Calculated properties

HSE03 gives a nanosheet of BN [P-6m2, hexagonal] (4L) (remark: doubtful) an ionisation energy of 6.5 eV.
GGA-PBEsol gives an ordered Ge0.5Si0.5O2(100) slab [P-421m, tetragonal] (film 8.6 angstroms in thickness) an ionisation energy of 8.4 eV.
r²SCAN predicts that the (0001) surface of α-quartz GeO2 [P3221] (19.0 Å film) has an ionisation energy of 8.7 eV.
In experiments on the (110) surface of InAs (F-43m), the ionisation energy is 5.42 eV ((110) face). GGA-PBE predicts that a ZB InAs(110) slab (film 10.9 angstroms in thickness) has an ionisation energy of 4.9 eV.
GGA-PBEsol predicts that an ordered Mg0.25Zn0.75O(010) slab [Amm2, orthorhombic] (film 11.7 angstroms in thickness) (remark: doubtful: the cell's symmetry or starting geometry may have kept it from a lower structure) has an ionisation energy of 6.0 eV.
When SnO2 (P42/mnm) is measured, the ionisation energy is 7.9 eV. HSE06@PBE predicts that a rutile SnO2(001) slab (film 8.0 angstroms in thickness) has an ionisation energy of 7.9 eV.
GGA-PBEsol gives the (11-20) surface of InGaP2 [P3m1] (8.0 Å film) an ionisation energy of 5.4 eV.
AM05 gives a GaIn2Sb3(11-20) slab [P3m1, trigonal] (film 4.5 angstroms in thickness) an ionisation energy of 4.7 eV.
PBE0@PBE gives a nanosheet of alpha-PtO2 [P63mc, hexagonal] (5L) (remark: doubtful) an ionisation energy of 8.4 eV.
Experimentally, BiSI (Pnma) has an ionisation energy of 6.1 eV (approximate, BiOI contamination on sample surface). PW91 predicts that the (010) surface of BiSI [Pnma] (8.3 Å film) has an ionisation energy of 6.0 eV.
GGA-PBE predicts that a TaLuO4(010) slab [Pc, monoclinic] (film 15.3 angstroms in thickness) has an ionisation energy of 7.3 eV.
PBE+D3(BJ) predicts that a β-Si3N4(0001) slab (film 7.3 angstroms in thickness) has an ionisation energy of 5.7 eV.
LDA gives a sheet of Ga2TeSe [P-3m1] (2 layers) (remark: doubtful) an ionisation energy of 5.6 eV.
PBE+D3(BJ) gives a nanosheet of 1T-PtSe2 [P-3m1, trigonal] (1-layer-thick film) an ionisation energy of 5.6 eV.
GGA-PBE predicts that an In3AsSb2(010) slab [Imm2, orthorhombic] (film 13.8 angstroms in thickness) has an ionisation energy of 4.6 eV.
revPBE predicts that a SiHfO4(100) slab [P4/nbm, tetragonal] (film 5.0 angstroms in thickness) has an ionisation energy of 7.2 eV.
As measured, the (10-10) surface of ZnO (P63mc) has an ionisation energy of 7.82 eV ((10-10) face). PBE+D3 gives a B4 ZnO(10-10) slab (film 11.2 angstroms in thickness) an ionisation energy of 5.9 eV.
LDA gives a nanosheet of BiSb3S3Te3 [Cm, monoclinic] (1-layer-thick film) (remark: doubtful) an ionisation energy of 6.0 eV.
optB86b-vdW gives the (010) surface of AlNbO4 [Cmmm] (6.6 Å film) an ionisation energy of 7.2 eV.
HSE gives a nanosheet of PtS2 [P-3m1, trigonal] (4L) an ionisation energy of 5.7 eV.
In experiments on GeSe (orthorhombic (GeS-type, Pnma)), the ionisation energy is 5.47 eV (photoemission). GGA-PBEsol predicts that a nanosheet of alpha-GeSe (2L) has an ionisation energy of 4.6 eV.
LDA predicts that a Ca3S2Se(11-20) slab [P-6m2, hexagonal] (film 8.0 angstroms in thickness) has an ionisation energy of 4.9 eV.
WC gives a zircon-type CrCaO4(110) slab (film 5.2 angstroms in thickness) (remark: doubtful) an ionisation energy of 7.3 eV.
As measured, Sb2Se3 (orthorhombic, Pbnm setting, Pnma) has an ionisation energy of 5.13 eV ((100) face, XPS valence band edge and secondary electron cut-off). HSE06@PBE predicts that a nanosheet of orthorhombic Sb2Se3 (2L) has an ionisation energy of 5.3 eV.